Calculated properties

Crystal & Symmetry & Case & lab value & Theory & Result \\
\hline
WCrMo2B16 & P-1, No. 2 & - & - & DFT-PBEsol & mean bond length at the W site for 12-fold coordination 2.255 Å \\
Si5GeN8 & Pm, No. 6 & - & - & DFT-PBE & Voigt–Reuss–Hill shear modulus 111.1 GPa; polycrystalline Young's modulus (Hill) 285.8 GPa; energy of mixing ΔE_mix (reference states: Ge3N4 and Si3N4, both in space group P63/m) 11.16 meV atom⁻¹ \\
TiHfAs2Br2 & Pm, No. 6 & 2D slab, 1L & - & MACE-MPA-0+D3(BJ) (machine-learned potential) & heat of formation -0.77 eV/atom \\
CaF2 & Pnma, No. 62 & (010) facet, 8.9 Å thick layer & CaF2 (Fm-3m): ionisation energy 11.96 eV (printed as work function, Fermi energy plus half the gap) & DFT (LDA) & ionization potential (IP) 7.76 eV \\
Ga2TeSe & P-3m1, No. 164 & 2D slab, 1L & GaTe0.5Se0.5 (alloy, monoclinic, C2/m): band gap 1.8 eV (nanostructure, photoluminescence) & PBE0@PBE & theoretical Eg (direct) 2.649 eV \\
Hf2CN & P4/mmm, No. 123 & - & - & DFT-PBE & calculated density 13.04 g/cc; mean distance to the closest neighbouring atom 2.300 Å; mean bond length at the N site for 6-fold coordination 2.302 Å; mean bond length at the C site for 6-fold coordination 2.302 Å \\
Al5GaTi6 & C2/m, No. 12 & neutral antisite Al on the Ti sublattice (Al(Ti)) (next to 6 Al, 2 Ga and 4 Ti), 36-atom supercell, referenced to the pure elements & - & DFT-PBEsol & formation energy E_f 0.24 eV \\
Ni2TiSrSb2 & R3m, No. 160 & - & - & DFT (LDA) & theoretical band-gap energy 0.00 eV \\